Simulation summary

When CuSrP<sub>2</sub>O<sub>7</sub> (P2<sub>1</sub>/c, #14) is calculated with r²SCAN shifted to the HSE06 gap, the n(0) is 1.65, the clamped-ion dielectric permittivity ε(∞) is 2.71, the real part of the complex refractive index at 589 nm is 1.66, the long-wavelength birefringence is 0.047, the birefringence value (Δn) at λ = 589 nm is 0.054 and the Abbe number is 56.
When PbI<sub>2</sub> (P6<sub>3</sub>mc, #186) is calculated with r²SCAN+rVV10 shifted to the HSE06 gap, the n(0) is 2.46, the clamped-ion dielectric permittivity ε(∞) is 6.06, the real part of the complex refractive index at 589 nm is 2.66, the long-wavelength birefringence is 0.041, the birefringence value (Δn) at λ = 589 nm is 0.059 and the Abbe number is 9.7. Experimentally, PbI2 (P-3m1) has a refractive index of 2.7 and an electronic permittivity of 6.1 (in the basal plane, infrared reflectivity).
When PdAgCsBr<sub>6</sub> (P312, #149) is calculated with r²SCAN+rVV10 shifted to the HSE06 gap, the n(0) is 2.25, the clamped-ion dielectric permittivity ε(∞) is 5.06, the real part of the complex refractive index at 589 nm is 2.26, the long-wavelength birefringence is 0.215, the birefringence value (Δn) at λ = 589 nm is 0.060 and the threshold energy for direct absorption of 1 per micrometer is 1.40 eV.
We ran r²SCAN shifted to the HSE06 gap on LiK<sub>3</sub>As<sub>2</sub>O<sub>7</sub> (C222<sub>1</sub>, #20) and found that its n(0) is 1.61, its clamped-ion dielectric permittivity ε(∞) is 2.58, its real part of the complex refractive index at 589 nm is 1.62, its long-wavelength birefringence is 0.012, its birefringence value (Δn) at λ = 589 nm is 0.012 and its Abbe number is 56.
We ran r²SCAN shifted to the HSE06 gap on BiNa<sub>3</sub>O<sub>4</sub> (P2/c, #13) and found that its n(0) is 1.91, its clamped-ion dielectric permittivity ε(∞) is 3.65, its real part of the complex refractive index at 589 nm is 2.00, its long-wavelength birefringence is 0.085, its birefringence value (Δn) at λ = 589 nm is 0.102 and its threshold energy for direct absorption of 1 per micrometer is 2.90 eV.
We ran r²SCAN shifted to the HSE06 gap on RhSr<sub>2</sub>Rb<sub>3</sub>O<sub>6</sub> (C2/m, #12) and found that its n(0) is 2.25, its clamped-ion dielectric permittivity ε(∞) is 5.07, its real part of the complex refractive index at 589 nm is 1.47, its long-wavelength birefringence is 0.195, its birefringence value (Δn) at λ = 589 nm is 1.143 and its threshold energy for direct absorption of 1 per micrometer is 1.69 eV.
When Pb<sub>2</sub>KCs<sub>2</sub>Cl<sub>7</sub> (I4/mmm, #139) is calculated with r²SCAN shifted to the HSE06 gap+SOC, the n(0) is 1.87, the clamped-ion dielectric permittivity ε(∞) is 3.49, the real part of the complex refractive index at 589 nm is 2.06, the long-wavelength birefringence is 0.032, the birefringence value (Δn) at λ = 589 nm is 0.150 and the threshold energy for direct absorption of 1 per micrometer is 2.19 eV.
When Ti<sub>3</sub>SeCl<sub>7</sub> (P3, #143) is calculated with r²SCAN+U+rVV10 shifted to the HSE06 gap, the n(0) is 2.12, the clamped-ion dielectric permittivity ε(∞) is 4.51, the real part of the complex refractive index at 589 nm is 2.34, the long-wavelength birefringence is 0.161, the birefringence value (Δn) at λ = 589 nm is 0.334 and the threshold energy for direct absorption of 1 per micrometer is 2.47 eV.
When C<sub>6</sub>H<sub>18</sub>N<sub>8</sub>O<sub>6</sub>S<sub>2</sub> (P-1, #2) is calculated with r²SCAN+rVV10 shifted to the HSE06 gap, the n(0) is 1.74, the clamped-ion dielectric permittivity ε(∞) is 3.02, the real part of the complex refractive index at 589 nm is 1.77, the long-wavelength birefringence is 0.311, the birefringence value (Δn) at λ = 589 nm is 0.348 and the Abbe number is 28.
We ran r²SCAN+U shifted to the HSE06 gap on VSrO<sub>3</sub> (P2<sub>1</sub>/m, #11) and found that its n(0) is 1.91, its clamped-ion dielectric permittivity ε(∞) is 3.65, its real part of the complex refractive index at 589 nm is 1.97, its long-wavelength birefringence is 0.200, its birefringence value (Δn) at λ = 589 nm is 0.237 and its threshold energy for direct absorption of 1 per micrometer is 2.66 eV.
When PuLa<sub>2</sub>Rb<sub>3</sub>Se<sub>6</sub> (C2/m, #12) is calculated with r²SCAN+rVV10 shifted to the HSE06 gap, the n(0) is 2.11, the clamped-ion dielectric permittivity ε(∞) is 4.43, the real part of the complex refractive index at 589 nm is 2.18, the long-wavelength birefringence is 0.121, the birefringence value (Δn) at λ = 589 nm is 0.148 and the threshold energy for direct absorption of 1 per micrometer is 3.07 eV.
We ran r²SCAN shifted to the HSE06 gap+SOC on Rb<sub>6</sub>I<sub>3</sub>Br<sub>2</sub>Cl (C2/m, #12) and found that its n(0) is 1.65, its clamped-ion dielectric permittivity ε(∞) is 2.73, its real part of the complex refractive index at 589 nm is 1.68, its long-wavelength birefringence is 0.005, its birefringence value (Δn) at λ = 589 nm is 0.005 and its Abbe number is 31.
When C<sub>6</sub>H<sub>7</sub>NS (P-1, #2) is calculated with r²SCAN+rVV10 shifted to the HSE06 gap, the n(0) is 1.92, the clamped-ion dielectric permittivity ε(∞) is 3.70, the real part of the complex refractive index at 589 nm is 2.04, the long-wavelength birefringence is 0.405, the birefringence value (Δn) at λ = 589 nm is 0.522 and the Abbe number is 9.2.
We ran r²SCAN shifted to the HSE06 gap on PaCrPdO<sub>6</sub> (P-31c, #163) and found that its n(0) is 2.74, its clamped-ion dielectric permittivity ε(∞) is 7.53, its real part of the complex refractive index at 589 nm is 3.12, its long-wavelength birefringence is 0.158, its birefringence value (Δn) at λ = 589 nm is 0.217 and its threshold energy for direct absorption of 1 per micrometer is 2.45 eV.
When NbInO<sub>4</sub> (P2/c, #13) is calculated with r²SCAN shifted to the HSE06 gap, the n(0) is 2.14, the clamped-ion dielectric permittivity ε(∞) is 4.57, the real part of the complex refractive index at 589 nm is 2.19, the long-wavelength birefringence is 0.084, the birefringence value (Δn) at λ = 589 nm is 0.092 and the Abbe number is 29.
When EuPbTe<sub>2</sub> (P4/mmm, #123) is calculated with r²SCAN+rVV10 shifted to the HSE06 gap, the n(0) is 3.39, the clamped-ion dielectric permittivity ε(∞) is 11.5, the real part of the complex refractive index at 589 nm is 3.27, the long-wavelength birefringence is 0.091, the birefringence value (Δn) at λ = 589 nm is 0.313 and the threshold energy for direct absorption of 1 per micrometer is 1.53 eV.
When LaTiO3Br (C2/m) is calculated with r²SCAN shifted to the HSE06 gap, the n(0) is 2.05, the clamped-ion dielectric permittivity ε(∞) is 4.22, the real part of the complex refractive index at 589 nm is 2.11, the long-wavelength birefringence is 0.071, the birefringence value (Δn) at λ = 589 nm is 0.077 and the Abbe number is 27.
We ran r²SCAN+U shifted to the HSE06 gap on KLi<sub>3</sub>FeC<sub>6</sub>O<sub>12</sub> (C2/c, #15) and found that its n(0) is 1.60, its clamped-ion dielectric permittivity ε(∞) is 2.54, its real part of the complex refractive index at 589 nm is 1.62, its long-wavelength birefringence is 0.124, its birefringence value (Δn) at λ = 589 nm is 0.140 and its Abbe number is 32.
We ran r²SCAN+rVV10 shifted to the HSE06 gap on C<sub>11</sub>H<sub>14</sub>ClNOS (P2<sub>1</sub>, #4) and found that its n(0) is 1.79, its clamped-ion dielectric permittivity ε(∞) is 3.21, its real part of the complex refractive index at 589 nm is 1.86, its long-wavelength birefringence is 0.410, its birefringence value (Δn) at λ = 589 nm is 0.524 and its Abbe number is 13.
When BiY<sub>3</sub>Li<sub>4</sub>S<sub>8</sub> (R-3m, #166) is calculated with r²SCAN shifted to the HSE06 gap+SOC, the n(0) is 2.49, the clamped-ion dielectric permittivity ε(∞) is 6.20, the real part of the complex refractive index at 589 nm is 2.67, the long-wavelength birefringence is 0.116, the birefringence value (Δn) at λ = 589 nm is 0.151 and the Abbe number is 9.9.
We ran r²SCAN shifted to the HSE06 gap on TmBa<sub>2</sub>O<sub>3</sub>Cl (P4/nmm, #129) and found that its n(0) is 1.87, its clamped-ion dielectric permittivity ε(∞) is 3.50, its real part of the complex refractive index at 589 nm is 1.90, its long-wavelength birefringence is 0.034, its birefringence value (Δn) at λ = 589 nm is 0.036 and its Abbe number is 43.
We ran r²SCAN shifted to the HSE06 gap on SiC (P3m1, #156) and found that its n(0) is 2.50, its clamped-ion dielectric permittivity ε(∞) is 6.23, its real part of the complex refractive index at 589 nm is 2.56, its long-wavelength birefringence is 0.032, its birefringence value (Δn) at λ = 589 nm is 0.038 and its Abbe number is 32. Experimentally, SiC (6-layer polytype, P63mc) has a size of the birefringence of 0.043 (at 589 nm, Thibault's sodium-light value). Experimentally, SiC (phase not stated) has an electronic permittivity of 6.7 (table mostly at 300 K). Experimentally, SiC (β) has a refractive index of 2.63 (red light).
When VIrSi (F-43m) is calculated with r²SCAN shifted to the HSE06 gap, the n(0) is 4.47, the clamped-ion dielectric permittivity ε(∞) is 19.9, the real part of the complex refractive index at 589 nm is 7.77, the threshold energy for direct absorption of 1 per micrometer is 1.99 eV, the calculated absorption onset relative to the band gap is 0.84 eV and the threshold energy for direct absorption of 10 per micrometer is 2.07 eV.
When Cs2KI3 (P-3m1) is calculated with r²SCAN+rVV10 shifted to the HSE06 gap, the n(0) is 1.71, the clamped-ion dielectric permittivity ε(∞) is 2.92, the real part of the complex refractive index at 589 nm is 1.75, the long-wavelength birefringence is 0.005, the birefringence value (Δn) at λ = 589 nm is 0.006 and the Abbe number is 27.
We ran r²SCAN shifted to the HSE06 gap on NpCdF<sub>6</sub> (R-3, #148) and found that its n(0) is 1.49, its clamped-ion dielectric permittivity ε(∞) is 2.21, its real part of the complex refractive index at 589 nm is 1.50, its long-wavelength birefringence is 0.012, its birefringence value (Δn) at λ = 589 nm is 0.012 and its Abbe number is 70.
When LaVP<sub>2</sub>O<sub>8</sub> (C2, #5) is calculated with r²SCAN+U shifted to the HSE06 gap, the n(0) is 1.75, the clamped-ion dielectric permittivity ε(∞) is 3.07, the real part of the complex refractive index at 589 nm is 1.77, the long-wavelength birefringence is 0.071, the birefringence value (Δn) at λ = 589 nm is 0.080 and the Abbe number is 50.
We ran r²SCAN shifted to the HSE06 gap+SOC on ULi<sub>4</sub>O<sub>5</sub> (I4/m, #87) and found that its n(0) is 1.95, its clamped-ion dielectric permittivity ε(∞) is 3.80, its real part of the complex refractive index at 589 nm is 1.99, its long-wavelength birefringence is 0.086, its birefringence value (Δn) at λ = 589 nm is 0.087 and its Abbe number is 30.
When CaC<sub>2</sub>S<sub>2</sub>O<sub>6</sub>F<sub>6</sub> (R-3, #148) is calculated with r²SCAN+rVV10 shifted to the HSE06 gap, the n(0) is 1.47, the clamped-ion dielectric permittivity ε(∞) is 2.16, the real part of the complex refractive index at 589 nm is 1.48, the long-wavelength birefringence is 0.041, the birefringence value (Δn) at λ = 589 nm is 0.041 and the Abbe number is 82.
We ran r²SCAN+U shifted to the HSE06 gap on MgMnSi4O10 (P4/ncc) and found that its n(0) is 1.59, its clamped-ion dielectric permittivity ε(∞) is 2.53, its real part of the complex refractive index at 589 nm is 1.60, its long-wavelength birefringence is 0.002, its birefringence value (Δn) at λ = 589 nm is 0.002 and its Abbe number is 70.
When Ag<sub>2</sub>TeO<sub>3</sub> (C2/m, #12) is calculated with r²SCAN+rVV10 shifted to the HSE06 gap, the n(0) is 2.06, the clamped-ion dielectric permittivity ε(∞) is 4.24, the real part of the complex refractive index at 589 nm is 2.15, the long-wavelength birefringence is 0.045, the birefringence value (Δn) at λ = 589 nm is 0.042 and the Abbe number is 15.
We ran r²SCAN+rVV10 shifted to the HSE06 gap on K<sub>5</sub>Fr<sub>2</sub>O<sub>2</sub>Br<sub>3</sub> (I4/mmm, #139) and found that its n(0) is 1.70, its clamped-ion dielectric permittivity ε(∞) is 2.91, its real part of the complex refractive index at 589 nm is 1.79, its long-wavelength birefringence is 0.099, its birefringence value (Δn) at λ = 589 nm is 0.189 and its threshold energy for direct absorption of 1 per micrometer is 2.22 eV.
We ran r²SCAN+rVV10 shifted to the HSE06 gap on RbAs2Cl8 (C2/m) and found that its n(0) is 2.36, its clamped-ion dielectric permittivity ε(∞) is 5.55, its long-wavelength birefringence is 1.440, its birefringence value (Δn) at λ = 589 nm is 1.846, its threshold energy for direct absorption of 1 per micrometer is 1.15 eV and its calculated absorption onset relative to the band gap is 0.04 eV.